Formula, Space group, Functional, Volume [Å^3/atom], experiment
FeI₃Tl, Pnma, r²SCAN+rVV10, 33.1, volume 33.77 Å³/atom (diffraction)
Ac₂N₃O₄Y, Cmmm, r²SCANh, 16.7, -
Ce₂Co₃Si₅, Ibam, r2SCAN, 15.1, -
MgCO3, P63/mmc, r²SCAN+rVV10, 11.3, MgCO3 (R-3c): volume 9.30 Å³/atom (diffraction)